First-principles data

hexagonal ordered Ta0.5Nb0.5C in P-6, under biaxial strain of -1.6% in the (0001) plane by DFT-LDA => DOS within ~0.4 eV of EF 0.518 states/eV per atom
rhombohedral InB3P4 in R3m by PET-OMAD-S (machine-learned potential) => enthalpy of formation -0.2 eV/atom
hexagonal ordered Ta0.5Nb0.5N in P-6m2 by GGA-PBE (remark: without LO-TO splitting) => highest-frequency Γ mode without LO–TO splitting 636 cm^-1
monoclinic InGaO3 in Cm by GGA-PBE => enthalpy of formation -1.6 eV/atom
RuCoAl in Cmcm, +2% biaxial strain in the (001) plane by GGA-PBEsol => net magnetic moment μ 0.7 μ_B/atom
monoclinic ordered TiSi0.5Ge1.5 in C2, [001] axis strained uniaxially by +0.5% by r²SCAN => DOS within ~0.2 eV of EF 0.339 states/eV per atom, total energy per atom referenced to zero strain 0.282 meV atom⁻¹, uniaxial stress (+ tensile, − compressive) 1.326 GPa
rhombohedral NbKS3 in R3m by GGA-PBEsol (remark: doubtful: the gap is so narrow that the bands may be inverted) => harmonic average of the effective mass of holes over crystal directions 0.631 m_0
trigonal Ti3YLa2O9 in P-3m1, under 6 GPa pressure by GGA-PBE => DOS within ~0.4 eV of EF 0.403 states/eV per atom
rhombohedral FeCrO3 in R3c, under biaxial strain of +1% in the (0001) plane by GGA-PBE => strain perpendicular to the (0001) plane -0.991 %
orthorhombic ordered Ta0.5Nb0.5P in Imm2 by PET-MAD-S 1.6 (machine-learned potential) => lowest optical phonon frequency at Γ (imaginary shown as negative) 147.6 cm^-1
monoclinic Ge2BiSbTe5 in Cm, under biaxial strain of -1.5% in the (001) plane by GGA-PBEsol => mean atomic volume 30 Å^3/atom
SnSiGe2 in P3m1, P3m1 order with 33% unlike pairs by GGA-PBE => mean atomic volume 26 Å^3/atom
Hf4CN3 in Pmmm, -2.4% uniaxial strain along [001] by SevenNet-l3i5 (machine-learned potential) => mean atomic volume 12 Å^3/atom
wurtzite GaAs in P6_3mc, under biaxial strain of +2.4% in the (0001) plane by DFT-LDA => lowest optical phonon frequency at Γ (imaginary shown as negative) 56.23 cm^-1
orthorhombic PbBa in Cmcm, under biaxial strain of +1.6% in the (001) plane by rSCAN => DOS within ~0.2 eV of EF 0.375 states/eV per atom
monoclinic Nb5HfN6 in C2/m by GGA-PBE => enthalpy of formation -1.1 eV/atom
trigonal ordered GaTe0.5Se0.5 in P-3m1 by PBE+D3(BJ) => enthalpy of formation -0.4 eV/atom
orthorhombic ordered W0.6Mo0.4 in Fmmm, under biaxial strain of -3% in the (001) plane by GGA-PBE => mean atomic volume 16 Å^3/atom
hexagonal AlAs in P6_3mc, in the unit cell of AlP by r²SCAN+D3(BJ) (remark: without LO-TO splitting) => highest-frequency Γ mode without LO–TO splitting 420 cm^-1; vs experiment: unstrained AlAs (zinc blende, F-43m): highest zone-centre phonon = 363 cm⁻¹ (Raman)
hexagonal diamond Sn in P63/mmc by rVV10 (remark: doubtful) => DOS within ~0.2 eV of EF 0.084 states/eV per atom
C in Fd-3m by PET-OMat-S (machine-learned potential) => Vickers hardness HV from an empirical formula 74.47 GPa, polycrystalline P-wave velocity 17.59 km s⁻¹, polycrystalline shear wave velocity 11.88 km s⁻¹, Debye temperature from elastic constants 2160 K; vs experiment: Knoop hardness = 8820 kgf/mm² (diamond, 110 g load), longitudinal speed of sound = 18000 m/s (diamond), transverse speed of sound = 12.304 km/s (cubic, 0 K), Debye temperature = 2230 K (diamond)
trigonal WTiN in P3m1, [0001] axis strained uniaxially by +1.5% by revPBE => DOS within ~0.2 eV of EF 0.452 states/eV per atom, Fermi velocity averaged over the Fermi surface 5.122 10⁵ m/s
orthorhombic ordered W0.25Mo0.75 in Pmma by SCAN => DOS within ~0.2 eV of EF 0.495 states/eV per atom
tetragonal GeSb2Te4 in I-4m2 by RPBE (remark: doubtful: it includes the strain energy of another functional's geometry) => enthalpy of formation 0.1 eV/atom; vs experiment: GeSb2Te4 (phase not stated): formation enthalpy = -92 kJ/mol
orthorhombic VLaO3 in Pnma by r²SCAN+rVV10 => net magnetic moment μ 0.4 μ_B/atom
tetragonal Hf2CaBaO6 in P4/mmm by GGA-PBE => ρ 7.263 g/cm^3, mean nearest-neighbour distance 2.238 angstrom, length of lattice vector a 4.162 angstrom, lattice parameter c 8.321 angstrom, avg. NN distance at the Ca site (12 neighbors) 2.902 angstrom
SnSi3C4 in P3m1, +1% biaxial strain in the (0001) plane by GGA-PBE => mean atomic volume 12 Å^3/atom
ZrTaC2 in P4/mmm by optB86b-vdW => enthalpy of formation -0.8 eV/atom
GeO in Cmc21, at 4 GPa by HSE => calculated direct band gap 2.851 eV
B1 CsF by MACE-MPA-0+D3(BJ) (machine-learned potential) => mean atomic volume 27 Å^3/atom; vs experiment: volume = 27.11 Å³/atom (diffraction)
rock-salt VC by AM05 => mean atomic volume 9 Å^3/atom; vs experiment: volume = 9.14 Å³/atom (diffraction)
monoclinic ordered ZnSe0.4Te0.6 in Cm by Stillinger-Weber (force field) => compression modulus 72 GPa